Calculated properties

Experiment gives W10O29 (P2/m) a = 12.08, b = 3.782, c = 23.62 Å (polycrystal, powder X-ray diffraction, on the paper's own axes). r²SCAN+D3 gives monoclinic W<sub>10</sub>O<sub>29</sub> [P2/m] an a-axis length of 12.051 angstrom, a unit cell dimension b of 3.773 angstrom, a unit cell dimension c of 23.662 angstrom and an angle between the a and c axes of 94.40 °.
Experiment gives NbI5 (P-1) a = 7.591, b = 10.322, c = 6.977 Å (X-ray diffraction, on the paper's own axes). BEEF-vdW gives NbI5 [P-1] an a-axis length of 7.532 angstrom, a unit cell dimension b of 8.155 angstrom, a unit cell dimension c of 10.959 angstrom, an interaxial angle alpha of 109.62 °, an angle between the a and c axes of 91.40 ° and a lattice angle γ of 115.74 °.
revPBE+D3 gives alpha-CaB<sub>4</sub>O<sub>7</sub> an a-axis length of 7.811 angstrom, a unit cell dimension b of 9.952 angstrom, a unit cell dimension c of 14.468 angstrom and an angle between the a and c axes of 121.61 °.
Experiment gives CsOs2O6 (Fd-3m) a = 10.149 Å (β-pyrochlore). optB88-vdW gives beta-pyrochlore CsOs<sub>2</sub>O<sub>6</sub> an a-axis length of 10.217 angstrom.
Measurements on BiSI (Pnma) find a = 8.46, b = 4.14, c = 10.15 Å (diffraction, on the paper's own axes). r²SCAN-L gives demicheleite-(I) (BiSI) [Pnma] an a-axis length of 8.747 angstrom, a unit cell dimension b of 4.199 angstrom and a unit cell dimension c of 10.659 angstrom.
In experiments on PbCrO4 (P21/c), b = 7.406 Å (4.5 K, time-of-flight neutron powder diffraction, on the paper's own axes). BLYP predicts that monoclinic PbCrO<sub>4</sub> [P2<sub>1</sub>/c] has an a-axis length of 7.099 angstrom, a unit cell dimension b of 8.140 angstrom, a unit cell dimension c of 8.810 angstrom and an angle between the a and c axes of 127.11 °.
In experiments on Pd3Si (Pnma), a = 5.735, b = 7.555, c = 5.26 Å (diffraction, on the paper's own axes). revPBE+D3 predicts that Pd3Si [Pnma] has an a-axis length of 5.675 angstrom, a unit cell dimension b of 7.518 angstrom and a unit cell dimension c of 5.234 angstrom.
As measured, MgWO4 (P2/c) has a = 4.688 Å (single crystal, 293 K, single-crystal X-ray diffraction, on the paper's own axes). revPBE gives huanzalaite (MgWO<sub>4</sub>) an a-axis length of 4.778 angstrom, a unit cell dimension b of 5.812 angstrom, a unit cell dimension c of 5.000 angstrom and an angle between the a and c axes of 90.78 °.
Measurements on K2Se (Fm-3m) find a = 7.676 Å (antifluorite). HSE06 predicts that antifluorite K<sub>2</sub>Se has an a-axis length of 7.697 angstrom.
Experimentally, CaNb2O6 (Pbcn) has a = 14.926, b = 5.752, c = 5.204 Å (diffraction, on the paper's own axes). PBE0 gives CaNb2O6 [Pbcn] an a-axis length of 14.983 angstrom, a unit cell dimension b of 5.824 angstrom and a unit cell dimension c of 5.199 angstrom.
In experiments on Yb2Ti2O7 (Fd-3m), a = 10.03 Å (cubic pyrochlore, 300 K, powder X-ray diffraction). RPBE gives Yb2Ti2O7 [Fd-3m] an a-axis length of 10.214 angstrom.
HSE06+D3 predicts that monoclinic MnSiO<sub>3</sub> [P2<sub>1</sub>/c] (remark: D3 may have made this false) has an a-axis length of 9.565 angstrom, a unit cell dimension b of 9.127 angstrom, a unit cell dimension c of 5.248 angstrom and an angle between the a and c axes of 103.35 °.
B3LYP predicts that monoclinic K<sub>3</sub>Ta<sub>2</sub>AsS<sub>11</sub> [Cc] (remark: it relaxed far from the starting structure) has an a-axis length of 14.815 angstrom, a unit cell dimension b of 13.269 angstrom, a unit cell dimension c of 9.931 angstrom and an angle between the a and c axes of 98.91 °.
In the lab, VCl3 (R-3) shows a = 6.012 Å (BiI3 type). revTPSS predicts that rhombohedral VCl<sub>3</sub> [R-3] (remark: it relaxed far from the starting structure) has an a-axis length of 6.139 angstrom and a unit cell dimension c of 22.193 angstrom.
Experiment gives Cs2NaBiCl6 (Fm-3m) a = 10.843 Å (298 K, diffraction). LDA predicts that double perovskite Cs<sub>2</sub>NaBiCl<sub>6</sub> has an a-axis length of 10.554 angstrom.
Experiment gives CrSi (P213) a = 4.62 Å (B20 (FeSi type)). r2SCAN predicts that FeSi-type CrSi has an a-axis length of 4.621 angstrom.
Measurements on Fe2MnSi (Fm-3m) find a = 5.663 Å (L21, 298 K). BEEF-vdW gives cubic Fe<sub>2</sub>MnSi [Fm-3m] an a-axis length of 5.605 angstrom.
HSEsol predicts that triclinic BaPd(IO<sub>3</sub>)<sub>4</sub> [P1] has an a-axis length of 5.770 angstrom, a unit cell dimension b of 7.262 angstrom, a unit cell dimension c of 7.940 angstrom, an interaxial angle alpha of 105.19 °, an angle between the a and c axes of 93.90 ° and a lattice angle γ of 112.90 °.
Experimentally, Sr2CuO2Br2 (I4/mmm) has a = 3.991, c = 17.136 Å (single crystal, single-crystal X-ray diffraction). revPBE+D3 predicts that tetragonal Sr<sub>2</sub>CuO<sub>2</sub>Br<sub>2</sub> [I4/mmm] has an a-axis length of 3.994 angstrom and a unit cell dimension c of 16.884 angstrom.
As measured, LaAl3 (P63/mmc) has a = 6.667, c = 4.616 Å (hexagonal, precipitate in Ti alloy). PBE+D3 predicts that Ni3Sn-type LaAl3 [P63/mmc] has an a-axis length of 6.592 angstrom and a unit cell dimension c of 4.570 angstrom.
Experimentally, CaSi2O5 (C2/c) has a = 6.342 Å (single crystal, single-crystal X-ray diffraction at room pressure, on the paper's own axes). r2SCAN gives monoclinic CaSi<sub>2</sub>O<sub>5</sub> an a-axis length of 6.354 angstrom, a unit cell dimension b of 8.391 angstrom and a unit cell dimension c of 6.560 angstrom.
In experiments on CaO (Fm-3m), a = 4.799 Å (lime, cubic). PBE+D3 predicts that lime (CaO) has an a-axis length of 4.783 angstrom.
In the lab, YCu2 (Imma) shows a = 4.308, b = 6.891, c = 7.303 Å (diffraction, on the paper's own axes). vdW-DF-cx predicts that orthorhombic YCu<sub>2</sub> [Imma] has an a-axis length of 4.251 angstrom, a unit cell dimension b of 6.739 angstrom and a unit cell dimension c of 7.256 angstrom.
In experiments on CePt2 (Fd-3m), a = 7.73 Å (polycrystal, X-ray diffraction). PBEsol gives CePt2 [Fd-3m] an a-axis length of 7.646 angstrom.